compound & space group & system & theory & result & experiment \\
\hline
alpha-quartz GeO2 & P3121 & - & GGA-PBEsol & lattice constant a 4.988 angstrom; c lattice constant 5.691 angstrom; density 4.251 g/cm³ & a = 4.987, c = 5.652 Å (alpha-quartz type, 300 K, diffraction), density 4.23 g/cm³ (hexagonal, 298 K) \\
orthorhombic MgZn$_{2}$O$_{3}$ & Cmc2$_{1}$ & N$_{O}$ center (next to 2 Mg and 2 Zn), 5.56% N doping & GGA-PBEsol & lattice constant a 9.787 angstrom; b lattice parameter 5.644 angstrom; c lattice constant 5.171 angstrom; mean dopant–neighbour distance over the 4 closest atoms 1.989 angstrom; relative change in volume per atom 0.373 % & - \\